Computed values

beta-zinc pyrovanadate by DFT-PBE → a 7.057 Å, lattice constant b 8.468 Å, c-axis lattice parameter 5.082 Å, calculated density 3.986 g/cc, mean nearest-neighbor separation 1.770 Å, interaxial angle β in the conventional cell 109.0 degrees
tetragonal LiFeP (P4/nmm, #129), under uniaxial strain of -1.5% in the [001] direction by DFT (r2SCAN) → a 3.682 Å, c-axis lattice parameter 5.755 Å, calculated density 3.991 g/cc, mean nearest-neighbor separation 2.318 Å, shortest Li–X distance (X in the first shell) 2.583 Å, maximum first-shell Li–neighbour separation r_max 2.728 Å; vs observed: unstrained LiFeP (tetragonal Cu2Sb type, P4/nmm): a = 3.694, c = 6.045 Å (powder X-ray diffraction)
rhombohedral InGaPAs (R3m, #160), +0.5% (0001) biaxial strain by DFT-PBE → a 4.162 Å, c-axis lattice parameter 20.23 Å, calculated density 4.769 g/cc, mean nearest-neighbor separation 2.465 Å, shortest Ga–X distance (X in the first shell) 2.383 Å, maximum first-shell Ga–neighbour separation r_max 2.532 Å
PbSn2 (P2) by DFT-PBEsol → a 3.194 Å, lattice constant b 25.37 Å, c-axis lattice parameter 4.491 Å, calculated density 8.678 g/cc, mean nearest-neighbor separation 3.063 Å, interaxial angle β in the conventional cell 110.8 degrees
monoclinic PdPtGeSi (Pm, #6), external pressure of 2.5 GPa by DFT-PBEsol → a 5.658 Å, lattice constant b 3.556 Å, c-axis lattice parameter 6.023 Å, calculated density 11.02 g/cc, mean nearest-neighbor separation 2.452 Å, shortest Ge–X distance (X in the first shell) 2.475 Å
trigonal SnGeSi₄ (P3m1, #156) by DFT (r2SCAN) → a 4.004 Å, c-axis lattice parameter 9.850 Å, calculated density 3.687 g/cc, mean nearest-neighbor separation 2.412 Å
rocksalt tin(II) telluride by DFT-PBEsol → a 6.276 Å, calculated density 6.620 g/cc, mean nearest-neighbor separation 3.138 Å; vs observed: a = 6.327 Å (β, cubic), density = 6.44 g/cm³
orthorhombic CoNi₂Si₆ (Immm, #71), +0.75% (001) biaxial strain by DFT-PBEsol → a 3.808 Å, lattice constant b 5.390 Å, c-axis lattice parameter 11.26 Å, calculated density 4.957 g/cc, mean nearest-neighbor separation 2.307 Å, shortest Si–X distance (X in the first shell) 2.297 Å
Be2C (Fm-3m), -0.75% uniaxial strain along [111] by DFT (r2SCAN) → a 4.313 Å, calculated density 2.487 g/cc, mean nearest-neighbor separation 1.856 Å, shortest Be–X distance (X in the first shell) 1.856 Å, maximum first-shell Be–neighbour separation r_max 1.871 Å, mean transverse strain ε_trans 0.088 %; vs observed: unstrained Be2C (CaF2 type, Fm-3m): a = 4.34 Å, density = 2.437 g/cm³ (X-ray)
monoclinic ordered Sn₀.₇₅Ge₀.₂₅ (C2/c, #15), -3.6% (001) biaxial strain by DFT-PBEsol → a 6.012 Å, lattice constant b 15.44 Å, c-axis lattice parameter 4.386 Å, calculated density 7.434 g/cc, mean nearest-neighbor separation 2.857 Å, shortest Ge–X distance (X in the first shell) 2.699 Å
rhombohedral La₂PbSnO₆ (R-3, #148), under uniaxial strain of -1.2% in the [11-20] direction by DFT-PBE → a 6.231 Å, c-axis lattice parameter 14.87 Å, calculated density 7.039 g/cc, mean nearest-neighbor separation 2.200 Å, shortest La–X distance (X in the first shell) 2.349 Å, maximum first-shell La–neighbour separation r_max 2.621 Å
trigonal Ge₂SbGaTe₅ (P3m1, #156), -0.8% (0001) biaxial strain by rev-vdW-DF2 → a 4.161 Å, c-axis lattice parameter 16.92 Å, calculated density 6.380 g/cc, mean nearest-neighbor separation 2.920 Å, shortest Ge–X distance (X in the first shell) 2.924 Å, maximum first-shell Ge–neighbour separation r_max 3.000 Å
orthorhombic ordered Sn₀.₂₅Si₀.₇₅O₂ (Cmmm, #65), under uniaxial strain of -1.2% in the [100] direction by DFT-PBEsol → a 5.967 Å, lattice constant b 6.216 Å, c-axis lattice parameter 5.699 Å, calculated density 5.199 g/cc, mean nearest-neighbor separation 1.805 Å, shortest Si–X distance (X in the first shell) 1.760 Å
tetragonal ordered Sn₀.₀₆₂₅Si₀.₄₃₇₅Ge₀.₅ (P-4m2, #115) by DFT-PBEsol → a 3.966 Å, c-axis lattice parameter 22.42 Å, calculated density 4.221 g/cc, mean nearest-neighbor separation 2.417 Å, shortest Sn–X distance (X in the first shell) 2.577 Å, maximum first-shell Sn–neighbour separation r_max 2.577 Å
orthorhombic HfNb₃O₈ (Immm, #71), -2.4% (001) biaxial strain by DFT (r2SCAN) → a 5.910 Å, lattice constant b 6.651 Å, c-axis lattice parameter 7.033 Å, calculated density 7.030 g/cc, mean nearest-neighbor separation 1.990 Å, shortest Nb–X distance (X in the first shell) 1.961 Å
monoclinic indium monoselenide (C2/m, #12) by PBE+D3(BJ) → a 11.85 Å, lattice constant b 4.127 Å, c-axis lattice parameter 4.504 Å, calculated density 6.252 g/cc, mean nearest-neighbor separation 2.683 Å, interaxial angle β in the conventional cell 110.8 degrees; vs observed: InSe (rhombohedral, R3m): density = 5.53 g/cm³